Computed values

- tetragonal ordered Hf2Al0.5Ga0.5 (P4/nbm): DFT-PBE near-Fermi-level density of states (DOS, window half-width ≈ 0.4 eV) 0.967 states/eV per atom, energy relative to the ordered I422 structure 0.785 meV/atom
- ferberite (FeWO4) (P2/c), +2% uniaxial strain along [001]: DFT-PBEsol highest spin magnetic moment among all atomic sites 3.549 μ_B, elastic strain energy 2.786 meV/atom, uniaxial normal stress (compression negative) 4.144 GPa [experimental value: FeWO4 (P2/c): ordered moment 4.75 μB (for Fe, at 30 K, by neutron diffraction, on a powder)]
- pseudobrookite-type MgTi2O5, -1% biaxial strain in the (100) plane: DFT-PBEsol (remark: doubtful) average electron effective mass 1.76 m₀
- rhombohedral Li5NCl2 (R-3m), at 12 GPa: DFT-PBEsol ΔV/V -18.16 %
- ZrTiWN3 (P3m1): DFT-PBEsol density 9.814 g cm⁻³, average nearest-neighbour interatomic distance 2.149 angstrom, lattice parameter a 3.064 angstrom, unit-cell edge length c 7.596 angstrom, average nearest-neighbor distance at the 6-coordinate W site 2.155 angstrom
- LaFeCrO4 (R3m): DFT-PBE spin polarisation near the Fermi level -30.83 %, highest spin magnetic moment among all atomic sites 3.766 μ_B
- orthorhombic Sn5SSe2Te2 (Imm2), +1% biaxial strain in the (100) plane: DFT-PBEsol maximum first-shell bond length around sulfur 3.085 angstrom, out-of-plane strain ε_⊥ for the (100) orientation -0.778 %
- cubic GeTe (Fm-3m): DFT-PBE lattice parameter a 6.014 angstrom, density 6.113 g cm⁻³, average nearest-neighbour interatomic distance 3.007 angstrom [experimental value: a = 6.01 Å (β, rock-salt, high-temperature phase, stable above 630-700 K), density 6.14 g/cm³ (halite)]
- orthorhombic BaSrTi2O6 (Pmm2), +2.25% uniaxial strain along [100]: vdW-DF-cx (remark: doubtful) harmonic mean of the directional hole effective masses 1.148 m₀
- Co3Sn2S2 (R-3m), -1% biaxial strain in the (0001) plane: DFT-HSE06 net spin moment 0.14 μB/atom [experimental value: unstrained Co3Sn2S2 (shandite, R-3m): saturation moment per atom 0.1329 μB (magnetometry)]
- tetragonal PtPb2 (I4/mcm): DFT-PBE near-Fermi-level density of states (DOS, window half-width ≈ 0.2 eV) 0.539 states/eV per atom
- Ta2O5 (Cmmm), -2% uniaxial strain along [010]: DFT-PBE elastic strain energy 4.679 meV/atom, uniaxial normal stress (compression negative) -5.385 GPa
- B5AlN3Sb3 (Pm): DFT-PBE V/N 15.3 Å³ per atom
- tetragonal RuCoNi2Si8 (P4mm): DFT-PBEsol E_f -0.48 eV per atom
- tetragonal ordered InP0.5As0.5 (I-42d), +1% uniaxial strain along [001]: DFT-PBE lattice parameter a 6.051 angstrom, unit-cell edge length c 12.25 angstrom, density 4.970 g cm⁻³, average nearest-neighbour interatomic distance 2.611 angstrom, shortest bond length from As to its first coordination sphere 2.672 angstrom, maximum first-shell bond length around arsenic 2.672 angstrom
- orthorhombic PbZrO3 (Amm2), +1.6% biaxial strain in the (010) plane, other dimensions held: PET-OMat-S (machine-learned potential) elastic strain energy 6.055 meV/atom, mean in-plane stress σ_∥ (positive = tensile) 3.794 GPa